Calculated properties

Measurements on unstrained CdTe (F-43m) find a band gap of 1.56 eV (bulk). cinnabar-type cadmium telluride (+0.5% uniaxial strain along [1-100]) was studied in HSE06, where its computed lowest direct band-gap energy E_dir equals 0.918 eV, its elastic strain energy equals 0.107 meV/atom and its uniaxial stress σ (positive in tension) equals 0.224 GPa.
Experimentally, unstrained CuInS2 (chalcopyrite, I-42d) has a band gap of 1.53 eV (single crystal, 300 K, spectroscopic ellipsometry). Within HSE06, chalcopyrite copper indium sulfide (-3% biaxial strain in the (100) plane, other dimensions held) is found to have a computed lowest direct band-gap energy E_dir of 1.410 eV, an elastic strain energy of 19.25 meV/atom and a mean in-plane normal stress in the tension-positive convention of -5.110 GPa.
monoclinic magnesium metavanadate (C2/m, monoclinic) (+0.8% biaxial strain in the (001) plane) was studied in HSE06 (remark: doubtful: this method may have relaxed the cell to another structure than the given one), where its computed lowest direct band-gap energy E_dir equals 4.342 eV.
Within HSE06@PBE, cubic perovskite CsHgF3 (Pm-3m, cubic) (-3.6% biaxial strain in the (111) plane) is found to have a computed lowest direct band-gap energy E_dir of 4.978 eV.
InGaAl3N5 (R3m) was studied in HSE06, where its computed lowest direct band-gap energy E_dir equals 2.251 eV.
When Mg2GeO4 (spinel, Fd-3m) is measured, the optical gap is 5.1 eV (film, spectroscopic ellipsometry). trigonal magnesium orthogermanate (P-3m1, trigonal) (on the lattice of Mg2SiO4) was studied in DD-r2SCANH, where its computed lowest direct band-gap energy E_dir equals 7.830 eV.
Within TPSS, tetragonal YInAl2N4 (I-4, tetragonal) (+4.5% biaxial strain in the (001) plane, other dimensions held) is found to have a computed lowest direct band-gap energy E_dir of 1.609 eV.
Within HSE06, trigonal Ba2ZnF6 (P-3m1, trigonal) (+1.5% uniaxial strain along [0001], other dimensions held) is found to have a computed lowest direct band-gap energy E_dir of 8.244 eV.
tetragonal HfTiGe2O8 (I-4, tetragonal) (at 4 GPa) was studied in HSE06, where its computed lowest direct band-gap energy E_dir equals 4.409 eV.
rhombohedral Y2ScAlO6 (R-3, rhombohedral) was studied in EV93, where its computed lowest direct band-gap energy E_dir equals 4.690 eV.
Within HSE06, BaSrO2 (P4/mmm) is found to have a computed lowest direct band-gap energy E_dir of 3.591 eV.
Within HSE06, AlB2P3 (P3m1) (at 2.5 GPa) (remark: doubtful) is found to have a computed lowest direct band-gap energy E_dir of 1.552 eV.